orthorhombic WTiMo₂Te₈ (Pmm2, no. 25) by HSE → computed energy gap 0.0 eV
AgCd2TlSe4 (I-42m) by HSE → computed lowest direct band-gap energy E_dir 0.681 eV
Cu2ZnI4 (I-42m), +1% uniaxial strain along [100] by HSE → computed energy gap 3.1 eV [experiment: Cu2ZnI4 (I-42m): band gap = 3.1 eV (film, optical absorption)]
tetragonal CdZn₂S₂Se (I4̄m2, no. 119) by GGA-PBEsol → lowest ω_opt(Γ) (< 0 if imaginary) 59.32 1/cm, average κ_L at 300 K 12.35 W/(m·K), phonon thermal conductivity perpendicular to the c-axis at 300 K 13.27 W/(m·K), mean phonon thermal conductivity κ_ph at 300 K, excluding phonon-isotope scattering 12.88 W/(m·K)
hexagonal indium suboxide (P6₃mc, no. 186) by MS-PBEl → volume 20 Å³/atom
rhombohedral AlV₃O₆ (R3, no. 146) by HSE (remark: not the ground state) → net spin moment 0.6 μB/atom
trigonal PtSnS₂Te₂ (P3m1, no. 156) by optPBE-vdW → stiffness matrix element C33 18.60 GPa, stiffness matrix element C44 8.17 GPa, VRH Poisson's ratio 0.327
monoclinic Mg₃Zn₃S₂Te₂Se₂ (Cm, no. 8) by GGA-PBEsol → transverse wave speed c_T in a polycrystalline solid 2.155 km s⁻¹, Debye characteristic temperature from elastic data 246.4 K
PdIr2Si2 (P-3m1) by GGA-PBEsol (remark: doubtful: two programs disagree under PBEsol) → stiffness matrix element C33 253.3 GPa
tetragonal Ag₂ScGe (P4/mmm, no. 123) by HSE → computed energy gap 0.0 eV
tetragonal Ag₂YGaSe₄ (I4̄, no. 82) by PET-MAD-S 1.6 (machine-learned potential) → lowest ω_opt(Γ) (< 0 if imaginary) 13.31 1/cm
tetragonal BeHg₄S₅ (I4̄, no. 82) by PET-OMAD-S+D3(BJ) (machine-learned potential) → stiffness matrix element C44 29.45 GPa, VRH Poisson's ratio 0.369, longitudinal wave velocity of the polycrystalline aggregate 3.595 km s⁻¹, transverse wave speed c_T in a polycrystalline solid 1.638 km s⁻¹, Debye characteristic temperature from elastic data 197.0 K
orthorhombic Ba₂TiOS₃ (Immm, no. 71) by GGA-PBEsol → hole effective mass (harmonic mean over directions) 0.583 m_0, G_Hill 36.03 GPa, Young's modulus (Voigt–Reuss–Hill average) 93.12 GPa, VRH Poisson's ratio 0.292, longitudinal wave velocity of the polycrystalline aggregate 5.093 km s⁻¹
tetragonal MgPtCu₂ (P4/mmm, no. 123) by GGA-PBEsol → lowest ω_opt(Γ) (< 0 if imaginary) 149.9 1/cm, phonon-induced electrical resistivity parallel to the basal plane at 300 K 3.419 μΩ cm, ρ_ph(300 K) along c 6.269 μΩ cm, λ 0.117, electron mean free path λ (300 K) 35.21 nm
orthorhombic GaAlNP (Pmc2₁, no. 26) by PET-OMAD-S (machine-learned potential) → K_0 116 GPa
rhombohedral Zr₃SeS₅ (R3, no. 146) by rVV10 → volume 24 Å³/atom